Simulation summary

| compound | space group | case | functional | remark | result | experiment |
|---|---|---|---|---|---|---|
| A15 Nb3Sb | - | biaxially strained by +1.6% in the (001) plane | SevenNet-l3i5 (machine-learned potential) | - | energy relative to the unstrained cell 8.371 meV/atom; mean in-plane stress, positive in tension 4.368 GPa | - |
| NaYZr2O6 | Amm2 | - | GGA-PBE | - | formation energy -3.08 eV/atom | - |
| AgInI2 | I4/mcm | -1% biaxial strain in the (110) plane | MACE-MPA-0 (machine-learned potential) | - | volume 34.6 Å³/atom | - |
| Cu3Bi | Fm-3m | - | r²SCAN | - | density 10.41 g/cm³; mean distance to the nearest neighbour 2.746 Å; lattice constant a 6.342 Å; mean distance from the Cu site to its 8 nearest neighbours 2.746 Å | - |
| ScInO3 | R3c | biaxially strained by -2.4% in the (0001) plane | GGA-PBEsol | doubtful | energy relative to the unstrained cell 14.88 meV/atom | - |
| HgAs2O6 | P-31m | biaxially strained by +2.25% in the (0001) plane | GGA-PBE | - | volume 12.5 Å³/atom | unstrained HgAs2O6 (P-31m): volume = 11.28 Å³/atom (293 K, diffraction) |
| Sc2Ge2Te5 | P3m1 | P3m1-ordered, unlike-pair fraction 14% | LDA | doubtful: it includes the strain energy of another functional's geometry | energy relative to the P-3m1 order with 29% unlike pairs 16.38 meV/atom | - |
| Heusler Rh2MnSn | Fm-3m | - | WC | doubtful: it includes the strain energy of another functional's geometry | formation energy -0.40 eV/atom | - |
| TiTa3Nb2C3 | Cm | biaxially strained by -1% in the (001) plane | r²SCAN | - | density of states within about 0.2 eV of the Fermi level 0.303 states/eV per atom; energy relative to the unstrained cell 3.922 meV/atom; mean in-plane stress, positive in tension -4.658 GPa | - |
| In6AlAs7 | Cm | - | r²SCAN | - | calculated smallest direct gap 0.373 eV | - |
| AuPdSnBi | P3m1 | - | MACE-MPA-0 (machine-learned potential) | without LO-TO splitting | highest zone-center phonon frequency 158 cm-1 | - |
| chromium nitride | I4/mmm | - | GGA-PBEsol | - | elastic Debye temperature 764.5 K | - |
| CoPtNi2Al4 | I4/mmm | - | SevenNet-l3i5 (machine-learned potential) | - | bulk modulus 160 GPa | - |
| PbSi5N8 | Pm | - | GFN1-xTB (tight binding) | doubtful | mean electron effective mass 1.61 m_e | - |
| titanium aluminide | P2/m | - | r²SCAN | - | density of states within about 0.2 eV of the Fermi level 0.650 states/eV per atom | - |
| CoPdSi2 | P21/m | +3.6% shear strain between [100] and [010] | GGA-PBE | - | density of states within about 0.2 eV of the Fermi level 0.329 states/eV per atom; energy relative to the unstrained cell 5.485 meV/atom; shear stress 3.636 GPa | - |